Simulation summary

montroydite (HgO) [Pnma], N substituting for O, 1 in 16 by r2SCAN+D3(BJ) -> lattice constant a 6.646 Å, lattice parameter b 5.518 Å, unit-cell edge length c 3.559 Å, average distance from the impurity site to the 2 nearest atoms 2.042 Å, change in cell volume per atom 0.397 %
TaWS₄ (tantalum tungsten sulfide) [#8] by PBE+D3(BJ) -> lattice constant a 11.99 Å, lattice parameter b 3.233 Å, unit-cell edge length c 5.613 Å
Ti-Nb-Co compound TiNbCo₄ [#216], substitutional chromium impurity at the niobium site, substituted fraction x = 1/4 by PBE -> lattice constant a 6.655 Å, average distance from the impurity site to the 16 nearest atoms 2.763 Å, change in cell volume per atom -1.193 %
tungstenite (tungsten(IV) sulfide) [#194], substitutional chlorine impurity at the sulfur site, +2.4% (0001) epitaxial strain, dopant fraction 1/16 by PBE+D3(BJ) -> lattice constant a 3.229 Å, unit-cell edge length c 12.06 Å, average distance from the impurity site to the 3 nearest atoms 2.539 Å, change in cell volume per atom 0.057 %
GeBiSbSe₄ [#160] by rev-vdW-DF2 -> lattice constant a 4.066 Å, unit-cell edge length c 38.98 Å
MoGe2 [Pnma] by PBEsol -> lattice constant a 6.323 Å, lattice parameter b 3.434 Å, unit-cell edge length c 8.550 Å, density 8.630 g/cc, average nearest-neighbor distance 2.577 Å, minimum distance between any two atoms 2.533 Å [lab value: a = 6.343, b = 3.451, c = 8.582 Å (diffraction, on the paper's own axes); MoGe2 (β, MoSi2 type, I4/mmm): density 8.91 g/cm³ (X-ray)]
Cr₆HgGe (chromium mercury germanide) [#200] by PBEsol -> lattice constant a 4.640 Å, density 9.728 g/cc, average nearest-neighbor distance 2.211 Å, mean interatomic distance between mercury and its 12 nearest neighbouring atoms 2.649 Å
PdCuSi2Ge2 [R3m], In substituting for Si (10-fold site), 1 in 8 by PBE -> lattice constant a 4.241 Å, unit-cell edge length c 20.02 Å, average distance from the impurity site to the 10 nearest atoms 2.849 Å, change in cell volume per atom 2.258 %
Sr₂MgB₂S₆ [#12] by PBEsol -> lattice constant a 10.97 Å, lattice parameter b 6.310 Å, unit-cell edge length c 7.376 Å
WSeTe [#187], substitutional molybdenum impurity at the tungsten site (next to 6 Te), substituted fraction x = 1/8 by PBE+D3(BJ) -> lattice constant a 3.379 Å, unit-cell edge length c 13.25 Å, average distance from the impurity site to the 6 nearest atoms 2.696 Å, change in cell volume per atom -0.054 %
SrPd₂BiP (strontium palladium bismuth phosphide) [#107] by r2SCAN -> lattice constant a 4.466 Å, unit-cell edge length c 10.99 Å, density 8.188 g/cc, average nearest-neighbor distance 2.674 Å, minimum distance between any two atoms 2.425 Å
Fe-Mn compound FeMn [#221], substitutional nickel impurity at the manganese site, with 6.25% nickel by PBEsol -> lattice constant a 2.773 Å, average distance from the impurity site to the 8 nearest atoms 2.416 Å, change in cell volume per atom 0.004 %
W₂MoN₃ (tungsten molybdenum nitride) [#187], at a (0001) biaxial strain of +2% by PBEsol -> lattice constant a 2.901 Å, unit-cell edge length c 8.471 Å
InGa₅N₆ (indium gallium nitride) [#156], substitutional silicon impurity at the gallium site (site 1 of 5), with 6.67% silicon by PBE -> lattice constant a 3.265 Å, unit-cell edge length c 16.11 Å, average distance from the impurity site to the 4 nearest atoms 1.806 Å, change in cell volume per atom -0.287 %
L10 titanium monoaluminide, substitutional niobium impurity at the titanium site, substituted fraction x = 1/16 by PBEsol -> lattice constant a 2.794 Å, unit-cell edge length c 4.046 Å, average distance from the impurity site to the 12 nearest atoms 2.824 Å, change in cell volume per atom 0.193 %
ordered Hf₀.₂Ti₀.₈N [#87], substitutional zirconium impurity at the hafnium site, with 16.7% zirconium by PBEsol -> lattice constant a 6.762 Å, unit-cell edge length c 4.282 Å, average distance from the impurity site to the 6 nearest atoms 2.183 Å, change in cell volume per atom 0.096 %
BaSrSi4 [P-3m1], Ni substituting for Si (site 1 of 2), 1 in 16 by PBE -> lattice constant a 4.061 Å, unit-cell edge length c 10.10 Å, average distance from the impurity site to the 3 nearest atoms 2.207 Å, change in cell volume per atom -2.021 %
ordered Ga₀.₇₅Al₀.₂₅As₀.₅P₀.₅ [#1], substitutional cadmium impurity at the gallium site (site 3 of 3), substituted fraction x = 1/12 by r2SCAN -> lattice constant a 3.933 Å, lattice parameter b 6.858 Å, unit-cell edge length c 6.852 Å, average distance from the impurity site to the 4 nearest atoms 2.563 Å, change in cell volume per atom 1.252 %
ordered MoS₀.₇₅Te₁.₂₅ [#6], substitutional arsenic impurity at the sulfur site (site 1 of 3), substituted fraction x = 1/6 by rev-vdW-DF2 -> lattice constant a 5.859 Å, lattice parameter b 3.422 Å, unit-cell edge length c 13.67 Å, average distance from the impurity site to the 3 nearest atoms 2.558 Å, change in cell volume per atom -0.367 %
ordered CdS₀.₅Se₀.₅ [#156] by PBE -> lattice constant a 4.279 Å, unit-cell edge length c 6.987 Å, density 5.035 g/cc, average nearest-neighbor distance 2.593 Å, minimum distance between any two atoms 2.565 Å
ordered Ba₀.₅Ca₀.₅FCl [#99] by LDA -> lattice constant a 4.042 Å, unit-cell edge length c 6.907 Å
Ru2NiAl3 [Cmmm] by PBEsol -> lattice constant a 4.101 Å, lattice parameter b 12.34 Å, unit-cell edge length c 3.019 Å
zinc-blende gallium mononitride, substitutional iron impurity at the gallium site, substituted fraction x = 1/16 by PBEsol -> lattice constant a 4.498 Å, average distance from the impurity site to the 4 nearest atoms 1.955 Å, change in cell volume per atom 0.091 %
MoSTe [P-3m1], As substituting for S, 1 in 8 by PBE+D3(BJ) -> lattice constant a 3.329 Å, unit-cell edge length c 12.81 Å, average distance from the impurity site to the 3 nearest atoms 2.529 Å, change in cell volume per atom 0.082 %
ordered Hf₀.₂₅Zr₀.₇₅O₂ [#25], substitutional phosphorus impurity at the oxygen site (site 6 of 6), substituted fraction x = 1/16 by PBE -> lattice constant a 3.689 Å, lattice parameter b 7.508 Å, unit-cell edge length c 5.374 Å, average distance from the impurity site to the 2 nearest atoms 2.442 Å, change in cell volume per atom 7.939 %
SnGe4STe4 [Cm] by PBE -> lattice constant a 7.688 Å, lattice parameter b 4.203 Å, unit-cell edge length c 17.23 Å, density 5.716 g/cc, average nearest-neighbor distance 2.761 Å, ∠(a, c) of the conventional cell 96.75 deg
CaCuF₄ (calcium copper fluoride) [#140], substitutional oxygen impurity at the fluorine site, substituted fraction x = 1/16 by PBE -> lattice constant a 5.483 Å, unit-cell edge length c 10.40 Å, mean dopant–nearest-neighbour distance 1.826 Å, change in cell volume per atom -0.721 %
Y₃AlN₄ (yttrium aluminum nitride) [#215] by r2SCAN -> lattice constant a 5.041 Å
Hf₃S₅Te [#8] by PBE+D3(BJ) -> lattice constant a 13.65 Å, lattice parameter b 3.636 Å, unit-cell edge length c 8.734 Å, density 6.570 g/cc, average nearest-neighbor distance 2.554 Å, ∠(a, c) of the conventional cell 106.2 deg
InGa2Al5N8 [P-42m], Hg substituting for Al (site 2 of 2), 1 in 10 by PBE -> lattice constant a 4.551 Å, unit-cell edge length c 9.180 Å, average distance from the impurity site to the 4 nearest atoms 2.219 Å, change in cell volume per atom 3.240 %
In₃Ga₂AlAs₆ (indium gallium aluminum arsenide) [#115] by PBEsol -> lattice constant a 4.150 Å, unit-cell edge length c 17.68 Å
wurtzite magnesium selenide by PBEsol -> lattice constant a 4.219 Å, unit-cell edge length c 6.782 Å, density 3.280 g/cc, average nearest-neighbor distance 2.569 Å, mean interatomic distance between selenium and its 4 nearest neighbouring atoms 2.571 Å [lab value: a = 4.145, c = 6.723 Å (hexagonal); MgSe (rock salt, Fm-3m): density 4.21 g/cm³]